Computed values

rhombohedral Ge3Si3N8 in R3, #146 (-3.6% biaxial strain in the (0001) plane) was studied in DFT (PBE), where its average volume per atom equals 10 Å³/atom.
Within AM05+U, sulvanite Cu3NbS4 in P-43m, #215 (remark: without LO-TO splitting) is found to have a highest Γ-point phonon frequency of 440 cm-1. In the lab, it shows a highest zone-centre phonon of 440 cm⁻¹ (infrared reflectivity).
B2 RuAl in Pm-3m (+2.4% uniaxial strain along [001], other dimensions held) was studied in DFT-LDA, where its calculated bandgap equals 0.0 eV. Experiment gives unstrained RuAl (Pm-3m) a band gap of 0 eV (metallic, no gap).
Within DFT (PBE), ScPb2NbO6 in Pmm2 (-1.5% biaxial strain in the (010) plane) is found to have a cell length a of 3.946 Å, a lattice constant b of 8.170 Å, a c-axis length of 4.418 Å, a density of 7.559 g/cm³, a mean NN distance of 2.038 Å and a smallest first-neighbour distance of scandium of 1.987 Å.
trigonal GeTiO4 in P312, #149 (+0.5% biaxial strain in the (0001) plane) was studied in HSEsol, where its calculated bandgap equals 5.6 eV.
Hf3SnO8 in Cmmm was studied in SCAN, where its electron effective mass equals 0.66 m_0.
Within DFT (PBE), cubic K2SeBr6 in Fm-3m, #225 is found to have a calculated bandgap of 1.6 eV.
monoclinic Zn2GeSiN4 in P21, #4 (+3% biaxial strain in the (100) plane) was studied in DFT (PBE), where its energy relative to the unstrained structure equals 21.88 meV atom⁻¹ and its direction-averaged in-plane stress σ_ip (positive for tension) equals 10.20 GPa.
Within MACE-MPA-0 (machine-learned potential), SiO2 in P6222 (+3% biaxial strain in the (10-10) plane) is found to have a lowest optical phonon frequency at Γ (imaginary shown as negative) of 52.05 cm-1.
Within DFT (PBEsol), orthorhombic MgMn2Se3 in Cmcm, #63 is found to have an electron effective mass of 0.70 m_0.
Within SevenNet-0 (machine-learned potential), rhombohedral CoNi3Si8 in R-3m, #166 (+2.25% shear strain between [1-100] and [11-20]) is found to have an energy relative to the unstrained structure of 0.495 meV atom⁻¹ and a stress in shear of 0.537 GPa.
cubic Laves phase NaPt2 was studied in DFT (PBE), where its formation enthalpy equals -0.4 eV/atom.